First-principles data

We ran BLYP on Zn₆S₂Te₃Se (space group Cm) (remark: doubtful: it includes the strain energy of another functional's geometry) and found that its E_f is -0.59 eV atom⁻¹.

When SrAg5 (space group P6/mmm) is calculated with CHGNet 0.3.0 (machine-learned potential), the lowest optical-branch frequency at the BZ center (negative for an imaginary mode) is 17.19 cm⁻¹.

We ran PBEsol on ScHf4 (space group I4/m) and found that its calculated E_g is 0.00 eV.

We ran r2SCAN on Al₂CO (space group P-4m2) and found that its hole effective mass (harmonic mean over directions) is 0.698 m₀.

We ran r2SCAN on Sr₃GeO (space group Imma) and found that its calculated E_g is 0.45 eV.

We ran MS0 on Na2MgZrTe4 (space group P2/m) (remark: doubtful) and found that its electron effective mass is 0.32 m₀.

When TaNi₂Si₂ (space group I4/mmm) is calculated with PBEsol, the E_f is -0.58 eV atom⁻¹.

When Ag2Ga2SeTe3 (space group C2) is calculated with PBEsol, the modulus of rigidity (Hill average) is 18.18 GPa, the Young's modulus E in the Hill approximation is 48.78 GPa, the maximum zone-centre phonon frequency ω_max of the modelled cell is 219.2 cm⁻¹, the isotropic Poisson ratio (VRH) is 0.342, the longitudinal wave speed c_L in a polycrystal is 3.556 km s⁻¹ and the isotropic aggregate V_S is 1.744 km s⁻¹.

When TaZnAl (space group P4/nmm) is calculated with r2SCAN, the phonon-limited basal-plane resistivity at 300 K is 17.12 μΩ·cm, the c-axis electron-phonon resistivity at 300 K is 40.45 μΩ·cm, the electron-phonon coupling constant λ is 0.472 and the mean free path l_e of conduction electrons at 300 K is 6.380 nm.

When CaAg₂GaGe (space group I4mm) is calculated with MS0, the cell volume per atom is 20.2 Å³/atom.

We ran rev-vdW-DF2 on InAl₃TeSe₃ (space group Cm) and found that its cell volume per atom is 28.3 Å³/atom.

We ran r2SCAN on Ag₂VAsO₆ (space group P-1) and found that its total (electronic + ionic) dielectric constant is 16.8.

When HfTiO₄ (space group I4₁md) ([001] axis strained uniaxially by +2.4%) is calculated with HSE06, the average strain perpendicular to the loading direction is -0.786 %.

We ran PBEsol on WRuCu2 (space group I4/mmm) and found that its ρ(300 K) is 17.7 μΩ·cm.

We ran HISS on In₃AlP₂Sb₂ (space group P3m1) and found that its calculated E_g is 0.46 eV.

When SrAgZn₂Al (space group Imm2) is calculated with vdW-DF3-opt2, the calculated E_g is 0.00 eV.

In experiments on MgSe (zinc blende, F-43m), the band gap is 4.05 eV (300 K). When wurtzite MgSe (space group P6₃mc) is calculated with HSE06, the calculated E_g is 3.67 eV.

When TiMnSn2O8 (space group Immm) is calculated with LDA, the maximum atom-resolved spin moment is 2.886 μB.

When Rb2NaGaI4 (space group P2/m) is calculated with PBEsol, the calculated direct gap E_g,dir is 2.948 eV.

We ran LDA on LaLu₂Cu (space group P4mm) (remark: without LO-TO splitting) and found that its highest phonon wavenumber at q = 0 (without LO–TO splitting) is 133 cm⁻¹.

We ran r2SCAN on CdZn₃Se₂Te₂ (space group Pm) ((010) biaxial strain, ε = -2.4%) (remark: without LO-TO splitting) and found that its highest phonon wavenumber at q = 0 (without LO–TO splitting) is 221 cm⁻¹.

When Sc₄PdHg (space group P4/mmm) is calculated with HSE06, the DOS within ~0.2 eV of E_F is 0.872 states/eV per atom.

We ran TPSSh on Cu3As (space group Pm-3m) and found that its calculated E_g is 1.48 eV.

We ran HSE06 on Fr2RhF5 (space group P4/mmm) and found that its calculated direct gap E_g,dir is 2.631 eV and its maximum atom-resolved spin moment is 0.001 μB.

When VCo₂Zn (space group P4/mmm) is calculated with HSE06, the lowest optical-branch frequency at the BZ center (negative for an imaginary mode) is 173.1 cm⁻¹.

We ran AM05 on cubic Sr₂MgMoO₆ and found that its mean high-frequency relative permittivity is 4.838, its long-wavelength index of refraction (isotropic average) is 2.200 and its refractive index difference n_e − n_o is 0.000.

When FeTaO₄ (space group I-4m2) is calculated with PBEsol, the cell volume per atom is 12.2 Å³/atom.

When AgGaSTe (space group Cc) is calculated with r2SCAN (remark: doubtful), the total (electronic + ionic) dielectric constant is 11.0.

We ran PET-OMat-S (machine-learned potential) on TaZr₄Zn₃ (space group P4/mmm) and found that its lowest optical-branch frequency at the BZ center (negative for an imaginary mode) is 65.56 cm⁻¹.

When Ba3SrGa4Si4 (space group P-6m2) is calculated with PBEsol, the cell volume per atom is 25.2 Å³/atom.

When YAl₂ (space group P6/mmm) ((0001) plane strained biaxially by +2%, remaining dimensions unchanged) is calculated with LDA (remark: doubtful), the energy relative to the unstrained structure is 10.79 meV atom⁻¹.

Measurements on PbSe (Fm-3m) at ambient pressure find a volume of 28.45 Å³/atom (120 K, diffraction). We ran rVV10 on PbSe (space group I4/mmm) (pressurized to 2 GPa) and found that its cell volume per atom is 30.2 Å³/atom.